First-principles data

PBE+D3(BJ) predicts that cubic indium monotelluride [Fm-3m] (under 2 GPa) has a mean atomic volume of 28.2 Å³ per atom. As measured, InTe (Fm-3m) at ambient pressure has a volume of 29.22 Å³/atom (diffraction).
GFN1-xTB (tight binding) predicts that orthorhombic GaB<sub>3</sub>As<sub>4</sub> [Imm2] (under 3 GPa) (remark: doubtful: it relaxed to a cell whose proportions differ from the given one's by over 8%) has a mean atomic volume of 17.4 Å³ per atom.
PBE0@PBE predicts that CaMg2Sb2 [P-3m1] (+2.4% biaxial strain in the (10-10) plane, other dimensions held) has a theoretical minimum direct energy gap of 2.615 eV.
PBEsol gives tetragonal BaCaHf<sub>2</sub>O<sub>6</sub> [P4/mmm] (remark: doubtful) a hole conductivity effective mass (directional harmonic mean) of 1.272 mₑ.
PBEsol gives monoclinic ScCu<sub>2</sub>InO<sub>4</sub> [C2/m] (uniaxial strain ∥ [001]: +2%) a strain energy of 2.036 meV per atom and a uniaxial stress σ (positive in tension) of 2.659 GPa.
CHGNet 0.3.0 (machine-learned potential) gives orthorhombic TiGeSi [F222] (uniaxial strain ∥ [100]: +3%) a strain energy of 4.145 meV per atom and a uniaxial stress σ (positive in tension) of 3.530 GPa.
PBE predicts that rhombohedral Hf<sub>5</sub>CN<sub>4</sub> [R-3m] has a formation energy of -1.63 eV/atom.
PET-OMat-S (machine-learned potential) gives Be3NBi [Pmmm] a mean atomic volume of 13.1 Å³ per atom.